1. bcc Na: LDA electronic density of states near the Fermi level (within about 0.2 eV) 0.460 states/eV per atom, mean carrier speed at the Fermi energy 10.64 10⁵ m/s
2. ScCl3 in R-3, rhombohedral, under biaxial strain of +4.5% in the (0001) plane: LDA V/N 25.2 A^3/atom; vs lab value: unstrained ScCl3 (R-3): volume = 26.11 Å³/atom (293 K, diffraction)
3. VTiO4 in P21/m, monoclinic, ε_biax = -4.5% in the (100) plane, all other strains zero: PBE+U (remark: doubtful) hole conductivity effective mass (directional harmonic mean) 3.374 m_0
4. Ir in Im-3m, cubic: r2SCAN+rVV10 net magnetization 0.76 μ_B/atom
5. InS, two-dimensional structure: PBE average two-dimensional elastic modulus E_2D 53.88 N/m
6. Cu3Au-type Au3Pd: PET-OMat-S (machine-learned potential) B_0 143 GPa
7. C54 TiSi2 in Fddd, orthorhombic, P = 12 GPa: PBEsol (remark: without LO-TO splitting) top zone-centre optical mode 489 cm-1
8. InAuSb2 in P3m1: PET-OMAD-S (machine-learned potential) lowest optical phonon frequency at Γ (imaginary shown as negative) 31.79 cm-1
9. V2PtP2Br2 in C2/m, monoclinic: PBE unit-cell edge length a 12.70 angstrom, unit cell dimension b 3.474 angstrom, c-axis lattice parameter 6.240 angstrom, density 6.465 g/cm3, mean nearest-neighbour (NN) spacing 2.412 angstrom, conventional-cell β 104.5 degrees
10. berthierite (FeSb2S4), under biaxial strain of +2.4% in the (001) plane: PET-OMAD-S (machine-learned potential) V/N 19.4 A^3/atom; vs lab value: unstrained FeSb2S4 (Pnma): volume = 21.65 Å³/atom (diffraction)
11. AgAuSb3 in C2, monoclinic: PBE computed energy band gap 0.00 eV
12. SnSi7 in Pmm2, orthorhombic, constrained to the GeSi7 lattice: SevenNet-l3i5 (machine-learned potential) VRH shear modulus G 37.10 GPa, Young's modulus (Voigt–Reuss–Hill average) 98.61 GPa, Hill-averaged Poisson ratio 0.329, speed of sound (longitudinal, polycrystalline) 6.801 km/s, polycrystalline shear wave velocity 3.434 km/s, Debye temperature derived from elastic moduli 416.8 K